First-principles data

* β-Al2O4Sr (space group P6_322): r2SCAN meta-GGA computed bandgap 4.11 eV [experimental value: Al2O4Sr (P21): band gap 6.5 eV]
* KLi2NbO4 (space group Ama2): DD-r²SCANH with spin-orbit coupling computed bandgap 7.90 eV
* orthorhombic CuScSeSrTe2 (space group Cmcm): HSE06 hybrid DFT computed bandgap 1.09 eV
* K2PdS2 (space group Immm): r2SCAN meta-GGA computed bandgap 1.26 eV
* Pb2MgTeO6 (space group R3): r²SCANh computed bandgap 4.10 eV
* SnBr2 (space group Pnma): DD-r²SCANH with spin-orbit coupling computed bandgap 3.88 eV [experimental value: band gap 3.4 eV (powder, 300 K, diffuse reflectance)]
* tetragonal Bi3Cl2O4Tl (space group P4/mmm): HSE06 hybrid DFT computed bandgap 0.86 eV
* cubic SiTi2 (space group Fm-3m): DFT (PBE) computed bandgap 0.00 eV
* monoclinic AgGaSSe (space group Cc): DFT (PBE) computed bandgap 0.55 eV [experimental value: AgGaSSe (alloy, I-42d): band gap 2.33 eV (nanostructure, UV-vis absorption edge extrapolation)]
* rhombohedral CsGa2H8Na (space group R-3): HSE06 hybrid DFT computed bandgap 6.23 eV
* Rb2K4S3 (space group Ama2): HSE06 hybrid DFT computed bandgap 2.98 eV
* cubic Li3PS4 (space group P-43m): HSE06 hybrid DFT computed bandgap 4.24 eV
* monoclinic ClSSb (space group Pm): HSE06 hybrid DFT computed bandgap 2.32 eV
* RbCuS (space group P63/mmc): HSE06 hybrid DFT computed bandgap 1.49 eV
* orthorhombic Ag2GeRaTe4 (space group I222): HSE06 hybrid DFT computed bandgap 0.14 eV
* rhombohedral BiLiTe2 (space group R-3m): evGW0 computed bandgap 1.66 eV
* orthorhombic CsMn2SSb (space group Cmcm): r²SCAN+rVV10 computed bandgap 1.22 eV
* K2WO3S (space group C2/m): HSE06 hybrid DFT computed bandgap 4.64 eV
* tetragonal GaO2Tl (space group I-42d): r2SCAN meta-GGA computed bandgap 2.89 eV
* tetragonal ILuO (space group P4/nmm): an optimally tuned hybrid with spin-orbit coupling computed bandgap 5.14 eV
* cubic GeOs2Ti (space group Fm-3m): HSE06 hybrid DFT computed bandgap 0.59 eV
* triclinic Br2Cl4Mo (space group P-1): HSEsol computed bandgap 1.25 eV
* Na2LiScP2 (space group Ibam): HSEsol computed bandgap 1.62 eV
* hexagonal BaBiCu (space group P6_3/mmc): HSE06 hybrid DFT computed bandgap 0.25 eV